- Ga2SeS (P3m1), sheet, 4 layers: RPBE+D3 calculated band-gap energy 1.52 eV
- ordered AlP0.5As0.5(110) surface (Pmn21, #31), slab thickness = 13.6 Å: HSE06@PBE calculated band-gap energy 2.33 eV
- WSTe (R3m, #160): PBE+D3(BJ) calculated band-gap energy 0.53 eV
- K3GaP2 (potassium gallium phosphide) (C2/c, #15), (110)-oriented surface, slab thickness = 14.6 Å: HSE06@PBE calculated band-gap energy 1.77 eV
- ZnSiO3 (C2/m, #12): GGA-PBEsol calculated band-gap energy 2.82 eV
- α-SnSe, 2D sheet, N = 4 layers: r2SCAN+rVV10 calculated band-gap energy 0.93 eV; vs measured: SnSe (alpha phase, Pnma): band gap = 1.4 eV (few layers, film, 6 layers, 4.2 K, scanning tunneling spectroscopy)
- Fe5PtNi4 (Pmmm), (110) surface, 8.4 Å film: AM05 calculated band-gap energy 0.00 eV
- w-BN(11-20) surface (P63mc, #186), slab thickness = 5.1 Å: HSE06@PBE calculated band-gap energy 5.44 eV; vs measured: bulk BN (hexagonal, P63/mmc): band gap = 6.5 eV (approximate value)
- rocksalt SnP(001) surface, slab thickness = 11.2 Å: revPBE calculated band-gap energy 0.00 eV
- intermetallic CaHfIrZn (F-43m, #216): GGA-PBE calculated band-gap energy 0.00 eV
- Ba2ZrTiO6 (Fm-3m): HSE06+D3(BJ) calculated band-gap energy 3.89 eV; vs measured: Ba2ZrTiO6 (alloy, Pm-3m): band gap = 3.3 eV (diffuse reflectance)
- Zn3GaAl2In3O12 (Cm, #8): GGA-PBEsol calculated band-gap energy 1.57 eV